DFT results

TiSn$_2$SiO$_8$ in P$\bar{1}$ was studied in rigid-ion Morse (force field), where its lowest optical phonon at the zone centre (negative if imaginary) equals 153.5 cm⁻¹.

Within LAK, CrFeB$_8$ in P2/m (+2.4% equibiaxial strain in (001), other strain components zero) (remark: doubtful: the average over energy may be far from the value at the Fermi level itself, and can even change the other way) is found to have a density of states within about 0.2 eV of the Fermi level of 0.092 states/eV per atom.

pyrite iridium oxide was studied in vdW-DF-C09, where its longitudinal speed of sound in a polycrystal equals 6.419 km/s, its transverse speed of sound in a polycrystal equals 3.404 km/s and its elastic Debye temperature equals 532.8 K.

Within DFT-PBEsol, CsTaSe$_3$ in P6$_3$mc is found to have a volume of 29.4 Å³/atom.

Within DFT-PBEsol, RhCo$_2$Ag in P3m1 is found to have a lattice constant a of 2.647 Å, a lattice constant c of 8.565 Å, a density of 10.50 g/cm³ and a mean distance to the nearest neighbour of 2.497 Å.

Ca$_2$ZnO$_3$ in Immm (+1.2% equibiaxial strain in (001)) was studied in HSE06@PBE, where its theoretical smallest direct gap equals 4.201 eV.

Within DFT-PBEsol, Ba$_3$SnTi$_2$O$_9$ in Cmmm is found to have a theoretical band gap of 2.37 eV.

In the lab, Ge (Fd-3m) at ambient pressure shows a volume of 22.63 Å³/atom (298 K, diffraction). Within optB88-vdW, hexagonal-diamond germanium (under an applied pressure of 4.5 GPa) is found to have a volume of 22.7 Å³/atom.

Within DFT-PBE, NaAgPdH4 in P4/nmm is found to have a volume of 12.1 Å³/atom.

Within DFT-r2SCAN, K$_5$Fe$_3$O$_6$ in I$\bar{4}$2d is found to have a largest spin moment on one atom of 3.850 μB.

Ga$_2$AlN$_2$Sb in P3m1 was studied in PET-MAD-S 1.6 (machine-learned potential) (remark: doubtful: the cell is unstable against strain in DFT), where its shear modulus (Hill average) equals 30.95 GPa, its Young's modulus (Hill average) equals 82.26 GPa, its elastic constant C11 equals 210.2 GPa, its elastic constant C12 equals 89.67 GPa, its elastic constant C13 equals 3.94 GPa and its elastic constant C33 equals 144.9 GPa.

Within DFT-PBE, WSiC$_2$ in P3m1 is found to have a density of states within about 0.4 eV of the Fermi level of 0.333 states/eV per atom.

When PbSe0.5Te0.5 (alloy, Fm-3m) is measured, the band gap is 0.3 eV (300 K, optical gap). Pb2TeSe in Pmc21 was studied in vdW-DF-C09, where its theoretical band gap equals 0.31 eV.

Within DFT (LDA), In$_2$GaAsSb$_2$ in P3m1 (under an applied pressure of 3 GPa) is found to have a volume of 28.3 Å³/atom.

Within PET-OMat-S (machine-learned potential), ordered Hf$_{0.5}$Ti$_{0.5}$S$_2$ in Pc is found to have a bulk modulus of 93 GPa.

MgHfSi$_2$O$_7$ in C2 was studied in HSE06@PBE, where its theoretical band gap equals 6.69 eV.

CrW$_2$CN$_2$ in Amm2 was studied in DFT-PBE, where its volume equals 9.7 Å³/atom.

Within RPBE, CoZnTe$_2$ in P$\bar{3}$m1 is found to have a density of states within about 0.2 eV of the Fermi level of 0.746 states/eV per atom and a mean Fermi velocity of 3.998 10⁵ m/s.

Ge$_2$BiSbSe$_5$ in R3m was studied in DFT-r2SCAN (remark: doubtful: so small a gap may close between the k-points), where its theoretical band gap equals 0.06 eV.

Within DFT-r2SCAN, Pb$_2$SbVO$_6$ in Amm2 is found to have a volume of 17.6 Å³/atom.

Within DFT-PBE, Mg3CdZn4O8 in Pm is found to have a lattice constant a of 7.848 Å, a lattice constant b of 3.327 Å, a lattice constant c of 7.855 Å, a density of 4.673 g/cm³, a mean distance to the nearest neighbour of 2.002 Å and a β of the conventional cell of 95.03 °.

HfPtSe4 in C2/m (+2% biaxial strain in the (100) plane) was studied in HSEsol, where its theoretical smallest direct gap equals 1.219 eV.

vacancy-ordered double perovskite Rb$_2$WCl$_6$ in Fm$\bar{3}$m (-3% equibiaxial strain in (111), other strain components zero) was studied in DFT-PBEsol, where its mean distance to the nearest neighbour equals 2.579 Å, its shortest distance from Cl to its first shell of neighbours equals 2.353 Å and its longest distance from Cl to its first shell of neighbours equals 2.353 Å.

Al$_4$TeSe$_2$S in P3m1 was studied in PBE+D3(BJ), where its lattice constant a equals 3.770 Å, its lattice constant c equals 16.33 Å, its density equals 3.515 g/cm³, its mean distance to the nearest neighbour equals 2.472 Å, its shortest distance from S to its first shell of neighbours equals 2.378 Å and its longest distance from S to its first shell of neighbours equals 2.378 Å.